* Cd5ZnS2Te4 (space group P3m1, #156): SOGGA elastic constant C33 82.30 GPa, elastic constant C44 12.57 GPa, Poisson's ratio (Hill average) 0.356, longitudinal speed of sound in a polycrystal 3.500 km/s, transverse speed of sound in a polycrystal 1.654 km/s, elastic Debye temperature 179.4 K
* palladium sulfide (Pd2S3) (space group R-3m, #166): optB88-vdW elastic constant C33 92.71 GPa, elastic constant C44 40.76 GPa, Poisson's ratio (Hill average) 0.313
* Nb4Ag3 intermetallic (space group P6/mmm, #191): r²SCAN elastic constant C33 273.3 GPa, elastic constant C44 51.49 GPa, Poisson's ratio (Hill average) 0.329, longitudinal speed of sound in a polycrystal 5.143 km/s, transverse speed of sound in a polycrystal 2.595 km/s, elastic Debye temperature 332.3 K
* LaIr2Ga2 (space group P4/nmm): HSE06 elastic constant C33 209.5 GPa, elastic constant C44 38.52 GPa, Poisson's ratio (Hill average) 0.362, longitudinal speed of sound in a polycrystal 4.181 km/s, transverse speed of sound in a polycrystal 1.945 km/s, elastic Debye temperature 244.9 K
* NaAlAsH (space group P63mc): LDA elastic constant C33 45.77 GPa, elastic constant C44 22.83 GPa, Poisson's ratio (Hill average) 0.220, longitudinal speed of sound in a polycrystal 5.110 km/s, transverse speed of sound in a polycrystal 3.061 km/s, elastic Debye temperature 386.2 K
* Hf2AuNiCu2In2 (space group P-4m2, #115): r²SCAN elastic constant C33 173.6 GPa, elastic constant C44 82.86 GPa, Poisson's ratio (Hill average) 0.343, longitudinal speed of sound in a polycrystal 4.185 km/s, transverse speed of sound in a polycrystal 2.046 km/s, elastic Debye temperature 268.3 K
* Hf5C4O (space group R-3m, #166): PBEsol elastic constant C33 430.5 GPa, elastic constant C44 160.6 GPa, Poisson's ratio (Hill average) 0.215, longitudinal speed of sound in a polycrystal 5.923 km/s, transverse speed of sound in a polycrystal 3.568 km/s, elastic Debye temperature 510.8 K
* WSTe (space group P6_3mc, #186): rev-vdW-DF2 elastic constant C33 60.19 GPa, elastic constant C44 21.73 GPa, Poisson's ratio (Hill average) 0.192
* titanium molybdenum tantalum selenide (TiMoTaSe6) (space group P3m1, #156): r²SCAN+rVV10 elastic constant C33 44.28 GPa, elastic constant C44 16.19 GPa, Poisson's ratio (Hill average) 0.218
* barium ruthenium arsenide (BaRuAs) (space group P4/nmm, #129): HSE06+D3(BJ) elastic constant C33 26.75 GPa, elastic constant C44 7.32 GPa, Poisson's ratio (Hill average) 0.236, longitudinal speed of sound in a polycrystal 3.200 km/s, transverse speed of sound in a polycrystal 1.880 km/s, elastic Debye temperature 208.2 K
* Zr2SnS2Se4 (space group P3m1, #156): rVV10 elastic constant C33 39.86 GPa, elastic constant C44 8.26 GPa, Poisson's ratio (Hill average) 0.262
* TiCo2Al5 intermetallic (space group I4/mmm, #139): PBEsol elastic constant C33 212.2 GPa, elastic constant C44 106.7 GPa, Poisson's ratio (Hill average) 0.215, longitudinal speed of sound in a polycrystal 7.551 km/s, transverse speed of sound in a polycrystal 4.550 km/s, elastic Debye temperature 629.5 K
* Hf5MoNi4 (space group P4/mmm), on the lattice of Hf5MoRu4: r²SCAN elastic constant C33 183.7 GPa, elastic constant C44 39.62 GPa, Poisson's ratio (Hill average) 0.352, longitudinal speed of sound in a polycrystal 3.946 km/s, transverse speed of sound in a polycrystal 1.887 km/s, elastic Debye temperature 245.1 K
* LaCrH6 (space group R-3m): PBEsol (remark: not the ground state) elastic constant C33 59.15 GPa, elastic constant C44 33.63 GPa, largest spin moment on one atom 2.054 μB, Poisson's ratio (Hill average) 0.239, longitudinal speed of sound in a polycrystal 4.884 km/s, transverse speed of sound in a polycrystal 2.859 km/s
* MnAuLi intermetallic (space group I4mm, #107): PBEsol elastic constant C33 142.0 GPa, elastic constant C44 44.07 GPa, largest spin moment on one atom 3.840 μB, orbital moment of the most magnetic element -0.003 μB
* magnesium aluminum sulfide (Mg3Al2S6) (space group R3, #146), cell parameters taken from Mg3Al2Se6: r²SCAN elastic constant C33 62.96 GPa, elastic constant C44 19.61 GPa, Poisson's ratio (Hill average) 0.189, longitudinal speed of sound in a polycrystal 5.602 km/s, transverse speed of sound in a polycrystal 3.470 km/s, elastic Debye temperature 382.5 K
* NaMgScI6 (space group P312): PBEsol elastic constant C33 19.88 GPa, elastic constant C44 6.16 GPa, Poisson's ratio (Hill average) 0.297, longitudinal speed of sound in a polycrystal 2.447 km/s, transverse speed of sound in a polycrystal 1.315 km/s, elastic Debye temperature 132.3 K
* CaCu intermetallic (space group P6_3/mmc, #194), cell parameters taken from SrCu: r²SCAN elastic constant C33 8.72 GPa, elastic constant C44 3.66 GPa, Poisson's ratio (Hill average) 0.177, longitudinal speed of sound in a polycrystal 2.768 km/s, transverse speed of sound in a polycrystal 1.734 km/s, elastic Debye temperature 180.7 K
* Ir3Pt4Cu (space group P4/mmm): r²SCAN elastic constant C33 367.0 GPa, elastic constant C44 138.5 GPa, Poisson's ratio (Hill average) 0.326, longitudinal speed of sound in a polycrystal 4.621 km/s, transverse speed of sound in a polycrystal 2.349 km/s, elastic Debye temperature 321.8 K
* Ti2V2C3N (space group R-3m, #166): PBEsol elastic constant C33 550.8 GPa, elastic constant C44 233.7 GPa, Poisson's ratio (Hill average) 0.215, longitudinal speed of sound in a polycrystal 10.26 km/s, transverse speed of sound in a polycrystal 6.179 km/s, elastic Debye temperature 973.1 K [measured: Ti2V2C3N (alloy, Fm-3m): Poisson's ratio 0.2 (sound velocity)]
* magnesium sodium aluminum selenide (Mg2NaAlSe4) (space group I-42m, #121), cell parameters taken from Mg2AgAlSe4: PBEsol elastic constant C33 58.79 GPa, elastic constant C44 17.84 GPa, Poisson's ratio (Hill average) 0.406, longitudinal speed of sound in a polycrystal 4.444 km/s, transverse speed of sound in a polycrystal 1.764 km/s, elastic Debye temperature 203.2 K
* Pb2NiF6 (space group P-3m1): PBEsol+U elastic constant C33 160.7 GPa, elastic constant C44 39.55 GPa, largest spin moment on one atom 1.758 μB, Poisson's ratio (Hill average) 0.351, longitudinal speed of sound in a polycrystal 4.123 km/s, transverse speed of sound in a polycrystal 1.977 km/s
* BaLuTe2F (space group P4/mmm): r²SCAN elastic constant C33 139.1 GPa, elastic constant C44 18.44 GPa, Poisson's ratio (Hill average) 0.255, longitudinal speed of sound in a polycrystal 3.767 km/s, transverse speed of sound in a polycrystal 2.161 km/s, elastic Debye temperature 228.3 K
* Sc2CuGa3 intermetallic (space group P3m1, #156): r²SCAN elastic constant C33 150.3 GPa, elastic constant C44 80.22 GPa, Poisson's ratio (Hill average) 0.204, longitudinal speed of sound in a polycrystal 5.655 km/s, transverse speed of sound in a polycrystal 3.449 km/s, elastic Debye temperature 439.4 K